DFT results

At the PBEsol level, BiSr₂SbO₆ (R3) shows a volume of 15.5 Å^3/atom. According to PET-MAD-S 1.6 (machine-learned potential), SnSr₂Ba₃S₆ (C2) has a volume of 30.0 Å^3/atom. At the vdW-DF-cx level, IrK₂Cl₂Br₄ (C2/m) (remark: doubtful) shows a volume of 27.9 Å^3/atom. According to r2SCAN+rVV10, 1T-NbS₂ (P3̄m1) has a volume of 19.5 Å^3/atom. At the PET-OMat-S (machine-learned potential) level, RuZrGe (Pnma) shows a volume of 17.0 Å^3/atom. According to PBEsol, BiGaBa (P3m1) has a volume of 32.5 Å^3/atom. According to r2SCAN, IrCoTi₂Ge₂ (Pmc2₁) has a volume of 14.4 Å^3/atom. At the HSE06 level, Hg₂Zn₃Se₂Te₃ (Cm) shows a volume of 29.0 Å^3/atom. According to PBEsol, V₂SrO₆ (C2/m) has a volume of 12.9 Å^3/atom. When V2SrO6 (Pnma) is measured, the volume is 12.49 Å³/atom (diffraction). According to SevenNet-0 (machine-learned potential), CuPt₃Ca₂ (R3̄m) has a volume of 18.6 Å^3/atom. At the PBEsol level, Ti₄Ba₄P₇N (I4̄2m) shows a volume of 23.3 Å^3/atom. At the PBEsol level, AuZr₈ (I4/mmm) shows a volume of 21.4 Å^3/atom. According to r2SCAN, AgY₂ (P6̄2m) has a volume of 27.5 Å^3/atom. At the PET-MAD-S 1.6 (machine-learned potential) level, PtTi₂ (I4/mmm) shows a volume of 15.9 Å^3/atom. At the HSE06 level, GaAlAg₂S₄ (C2) shows a volume of 21.5 Å^3/atom. According to HSE06+D3, SnZrS₄ (Cm) has a volume of 23.6 Å^3/atom. According to PBEsol, HfPd2Ag (P4/mmm) has a volume of 16.5 Å^3/atom. According to PBEsol, Sr4AlGaTe8 (Pm) has a volume of 32.4 Å^3/atom. At the HSE06 level, La₄Ba₃O₉ (R3) shows a volume of 19.6 Å^3/atom. At the HSE06 level, HgAg₂Pd₄ (Immm) shows a volume of 16.4 Å^3/atom. According to r2SCAN, InRh₄Se₈ (F4̄3m) has a volume of 22.9 Å^3/atom. According to N12, AlGaIn₃AsSb₄ (Pm) has a volume of 31.0 Å^3/atom. At the PBEsol level, Yb₂H₂BrCl (P4mm) shows a volume of 16.8 Å^3/atom. According to SevenNet-0 (machine-learned potential), Rh₈RuOs (P2/m) has a volume of 14.3 Å^3/atom.